Calculated properties

formula	symmetry	case	method	remark	result	expt.
Zr2TiZn3	P4/mmm	-	WC	-	N(E) within ~0.2 eV of E_F 0.355 states/eV per atom	-
ZrWSe4	P2/m	-	r²SCAN+rVV10	-	E_form -0.88 eV/atom	-
double perovskite Ba2MgUO6	-	(111)-plane biaxial strain: +3%	r²SCAN	without LO-TO splitting	highest optical phonon frequency at Γ 721 1/cm	unstrained Ba2MgUO6 (Fm-3m): highest zone-centre phonon 753 cm⁻¹ (powder, Raman)
Cr3Pt4Cu	P4/mmm	-	SevenNet-l3i5 (machine-learned potential)	not the ground state	frequency of the lowest Γ-point optical mode (negative values denote imaginary frequencies) 48.72 1/cm	-
Sn7S2SeTe4	R3m	-	SevenNet-l3i5 (machine-learned potential)	-	C44 8.91 GPa; Poisson's ratio (Voigt–Reuss–Hill average) 0.355; aggregate compressional wave velocity V_P 2.862 km s⁻¹; v_t (polycrystal) 1.359 km s⁻¹; Debye characteristic temperature from elastic data 146.5 K	-
BaCu3O4	Cmmm	under uniaxial strain of +2.25% in the [001] direction	r²SCAN	-	a 5.508 Å; unit-cell parameter b 10.97 Å; lattice parameter c 4.033 Å; volumetric mass density 5.341 g/cm^3; mean NN distance 2.036 Å; shortest Ba nearest-neighbour distance 2.832 Å	BaCu3O4 (Cmmm): a = 5.54, b = 10.97, c = 3.94 Å (diffraction, on the paper's own axes)
C20H8S2	P2_1/c	P = 6 GPa	HSE06+D3	-	calculated lowest direct band-gap energy E_dir 2.548 eV	-
HfTaSe4	P-3m1	-	LDA	-	average volume per atom 21.7 A^3/atom	-
Mg2ZnHg9S6Te6	Cm	-	PET-OMAD-S (machine-learned potential)	-	frequency of the lowest Γ-point optical mode (negative values denote imaginary frequencies) 14.98 1/cm	-
Zr2SeS	P21/m	-	PBEsol	-	N(E) within ~0.4 eV of E_F 0.589 states/eV per atom; energy difference ΔE with respect to the Imma ordered configuration -19.27 meV per atom	-
VFe3	Pm-3m	-	r²SCAN	doubtful	magnetic moment per atom 1.19 μB per atom	-
ZrS	P4/nmm	-	r²SCAN	-	N(E) within ~0.2 eV of E_F 0.656 states/eV per atom; ⟨v_F⟩ 4.728 10⁵ m/s	-
RuWPtAl	F-43m	-	PET-OMat-S (machine-learned potential)	-	average volume per atom 15.1 A^3/atom	-
Ti3As	Pm-3n	-	PBEsol	-	average volume per atom 15.2 A^3/atom	-
Zr2VAl3	R-3m	spins alternating (10-11) planes	HSE06	doubtful: it includes the strain energy of another functional's geometry	relative energy vs. FM start -57.15 meV per V atom	-
PdAu4Ag	F-43m	-	EAM (force field)	-	frequency of the lowest Γ-point optical mode (negative values denote imaginary frequencies) -38.28 1/cm	-
CO2 (carbon dioxide)	Pbcn	P = 1.5 GPa	rev-vdW-DF2	-	m_e* 0.75 m_0	-
MnN2S2	P-3m1	-	HSE06	-	maximum local spin moment 3.434 μB	-
Mo2Ta2S3Te5	P3m1	-	r²SCAN+rVV10	doubtful: a label or description may not fit the structure that was computed	mean first-shell distance ⟨R⟩ for the Ta site 2.664 Å	-
LiYCu4	F-43m	-	PET-MAD-S 1.6 (machine-learned potential)	-	G_H 33.15 GPa; E_VRH 88.63 GPa; C11 123.4 GPa; C12 74.05 GPa; C44 40.37 GPa; Poisson's ratio (Voigt–Reuss–Hill average) 0.337	-
Al2Hf2O7	C2/m	-	PBEsol	-	m_e* 0.51 m_0	-
ordered ZnS0.6Se0.4	R3m	under uniaxial strain of -0.75% in the [0001] direction	PBEsol	-	m_e* 0.14 m_0	-
YLuH2O2S2	Pm	-	SCAN	-	m_e* 1.32 m_0	-
RuO4 (ruthenium tetroxide)	C2/c	(001)-plane biaxial strain: -1%	r²SCAN+rVV10	doubtful	hole effective mass (harmonic mean over directions) 4.377 m_0	-
NbMo3Se6Te2	P3m1	(0001)-plane biaxial strain: +0.8%	v2-sregTM	doubtful: the average over energy may be far from the value at the Fermi level itself, and can even change the other way	N(E) within ~0.4 eV of E_F 0.252 states/eV per atom	-
CuIrBr6	C2/m	-	r²SCAN+D3(BJ)	-	calculated band gap E_g 0.00 eV	-
Zr4MoN4	I4/m	-1.5% biaxial strain in the (001) plane	PBEsol	-	N(E) within ~0.2 eV of E_F 0.207 states/eV per atom; strain-induced change in total energy 11.75 meV per atom; mean in-plane stress (negative in compression) -10.23 GPa	-
chalcopyrite CuBSe2	I-42d	-	evGW0@PBEsol	-	lowest photon energy hν with α ≥ 10 μm⁻¹ 3.102 eV; reflectance at 589 nm 27.08 %; refractive index at 589 nm 3.170; k (589 nm) 0.000; refractive index at 193 nm 2.699; k (193 nm) 1.534	-
FeSi2	Cmce	-3% biaxial strain in the (010) plane, other dimensions held	mTASK	-	hole effective mass (harmonic mean over directions) 0.297 m_0	unstrained FeSi2 (Cmce): hole mass 0.9 m_e (multi-band fit to Udono's measured conductivity)
2Ha-tantalum diselenide	-	-	rVV10	-	average volume per atom 23.1 A^3/atom	volume 21.58 Å³/atom (diffraction)
Sc3IrRhPb	I4/mmm	-	optB88-vdW	-	N(E) within ~0.4 eV of E_F 0.593 states/eV per atom	-
PbZrS3	Pm-3m	-	r²SCANh+SOC	-	calculated lowest direct band-gap energy E_dir 1.308 eV; median of the energy distribution of optical transitions 3.193 eV	-